Crystal; Space group; Case; Method; Remark; Result; experimental value
MnH12TeO9; #146; pressure: 3 GPa; r²SCAN; -; volume per atom 8 A^3/atom; -
KNiO6I; #149; -; GGA-PBEsol; -; "unit-cell parameter a 4.972 Å; lattice constant c 6.042 Å; theoretical density 4.116 g/cm3; average nearest-neighbour interatomic distance 1.969 Å"; -
InAlO3; P63/mmc; -; GGA-PBEsol; -; volume per atom 11 A^3/atom; -
UAs (uranium arsenide); #194; starting prototype: wurtzite; r²SCAN+SOC; doubtful: it includes the strain energy of another functional's geometry; E − E(Pm-3m) 133.8 meV/atom; -
high quartz (silicon dioxide); -; uniaxial strain ε = +1.6% along [0001]; PET-OMat-S+D3(BJ) (machine-learned potential); -; "total energy per atom referenced to zero strain 1.173 meV/atom; applied uniaxial stress (σ > 0 for tension) 1.682 GPa"; -
Sn2Pb2SSe3; #156; -; GGA-PBEsol; -; formation energy per atom -0.3 eV/atom; -
Ta2VS2Se4; #156; -; mBEEF; -; maximum local spin moment 1.362 μB; -
Ta6GeSb; Pm-3; -; r²SCAN; -; volume per atom 18 A^3/atom; -
W3S2Se2Te2; #156; P3m1 ordered phase, 4% dissimilar pairs; PET-OMAD-S+D3(BJ) (machine-learned potential); -; configurational energy relative to the ordered P3m1 structure containing 0% unlike pairs -0.199 meV/atom; -
Na2HgMnCl6; #146; -; LDA; doubtful; effective mass of electrons 1.06 m0; -
VRhCoNi; #47; -; MACE-MPA-0 (machine-learned potential); without LO-TO splitting; highest-frequency Γ mode without LO–TO splitting 264 1/cm; -
CuPS3; #136; pressure: 2 GPa; N12-SX; -; calculated band gap E_g 2.3 eV; CuPS3 (P42/mnm) at ambient pressure: band gap = 2.2 eV (298 K, UV-vis diffuse reflectance)
Ti4Mn2Rh4Au2Al3Ga; #42; -; GGA-PBEsol; -; average DOS within approximately ±0.4 eV of the Fermi level 0.456 states/eV per atom; -
In2GaS; #63; (010) in-plane biaxial strain of -3%, no out-of-plane cell relaxation; r²SCAN; -; "average nearest-neighbour interatomic distance 2.738 Å; smallest first-neighbour distance of sulfur 2.659 Å; maximum distance from S to its first-shell neighbors 2.822 Å"; -
MgSn3S4; #166; -; r²SCAN; -; "theoretical density 4.600 g/cm3; average nearest-neighbour interatomic distance 2.811 Å; unit-cell parameter a 3.999 Å; lattice constant c 39.77 Å; ⟨d⟩ from the Sn site to its 6 NNs 2.896 Å"; -
Zn2SnTe4; #121; -; r²SCAN; -; "theoretical density 5.554 g/cm3; average nearest-neighbour interatomic distance 2.677 Å; unit-cell parameter a 6.121 Å; lattice constant c 12.13 Å; ⟨d⟩ from the Sn site to its 4 NNs 2.785 Å"; -
Na2La2AsCl5; #139; -; PBEsol+D3(BJ); -; formation energy per atom -1.9 eV/atom; -
Cs4Mg2SnSi; #38; -; PET-OMat-S (machine-learned potential); -; bulk elastic modulus 11 GPa; -
KMnF3 (potassium manganese trifluoride); #140; -; r²SCAN; not the ground state; total magnetic moment per atom 1.0 μB per atom; -
Sc2In3AlN6; #156; -; GGA-PBEsol; -; effective mass of electrons 0.44 m0; -
Sn3Sb2Se6; P-31m; -; PET-MAD-S 1.6 (machine-learned potential); -; bulk elastic modulus 41 GPa; -
In7P4As3; R3m; R3m order with 43% unlike pairs; GGA-PBEsol; -; configurational energy relative to the ordered R3m structure containing 29% unlike pairs 0.103 meV/atom; -
AgCuZnSnSe4; #1; -; GGA-PBEsol; -; volume per atom 24 A^3/atom; -
hexagonal gadolinium(III) oxide; #164; -; HSE06+BSE; doubtful; "binding energy of the lowest zero-momentum exciton 0.786 eV; n(589 nm) with excitonic effects 2.094"; Gd2O3 (Ia-3): refractive index = 1.82 (at 5000 nm)
Nb2Re2S5Te3; #156; (0001)-plane biaxial strain: +1%; BEEF-vdW; -; "average DOS within approximately ±0.4 eV of the Fermi level 0.803 states/eV per atom; total energy per atom referenced to zero strain 1.477 meV/atom; average of the two in-plane principal stresses (tension taken as positive) 1.042 GPa"; -
Hg2Zn4SeTe5; #156; -; HSE; -; calculated direct gap E_g,dir 0.584 eV; -
Y5ScRh3Pd3; #44; -; GGA-PBEsol; -; formation energy per atom -0.8 eV/atom; -
Mg2TaO3; #164; -; r²SCAN; -; volume per atom 10 A^3/atom; -
Hf2Zr2S7Se; #156; uniaxial strain ε = +1% along [0001]; r²SCAN+D3(BJ); -; "hole effective mass (harmonic mean over directions) 0.333 m0; total energy per atom referenced to zero strain 0.171 meV/atom; applied uniaxial stress (σ > 0 for tension) 0.344 GPa"; -
Cu2HfTe3; C2/m; -3.6% uniaxial strain along [100], other dimensions held; HSE; -; calculated band gap E_g 0.7 eV; -
CoAl2; #139; -; HISS; -; calculated band gap E_g 0.0 eV; -
WCrNi6; #25; -; PBEsol+DMFT; -; "long-time d-shell moment in the paramagnet (maximum over sites) 1.795 μB; largest instantaneous d-electron local moment 2.684 μB; ratio of the quasiparticle effective mass to the band mass 2.167"; -